First-principles data

lithium iodide (space group P-3m1) by vdW-DF3-opt1 (remark: without LO-TO splitting) -> highest zone-center phonon 296 cm⁻¹; vs observed: LiI (Fm-3m): highest zone-centre phonon 144 cm⁻¹ (film, far-infrared transmission)
ErRh2PtB (erbium rhodium platinum boride) (space group P4/mmm) by PET-OMat-S (machine-learned potential) (remark: without LO-TO splitting) -> highest zone-center phonon 580 cm⁻¹
Cs3Ta2NbO9 (cesium tantalum niobium oxide) (space group Cmmm) by DFT (PBEsol) (remark: without LO-TO splitting) -> highest zone-center phonon 720 cm⁻¹
LuTaSe4 (lutetium tantalum selenide) (space group P2/c), -2% axial strain in the [010] direction by PET-OMat-S (machine-learned potential) (remark: without LO-TO splitting) -> highest zone-center phonon 258 cm⁻¹
Mg-Ir-Cu-Al compound MgIrCuAl (space group F-43m) by r2SCAN meta-GGA (remark: without LO-TO splitting) -> highest zone-center phonon 341 cm⁻¹
BiAg2GaS4 (bismuth silver gallium sulfide) (space group I-4) by HSE06 hybrid DFT (remark: without LO-TO splitting) -> highest zone-center phonon 334 cm⁻¹
cubic manganese hexafluorozirconate (space group Fm-3m) by HSE06 hybrid DFT (remark: without LO-TO splitting) -> highest zone-center phonon 643 cm⁻¹
ScAuS2 (scandium gold sulfide) (space group P3m1) by PET-MAD-S 1.6 (machine-learned potential) (remark: without LO-TO splitting) -> highest zone-center phonon 369 cm⁻¹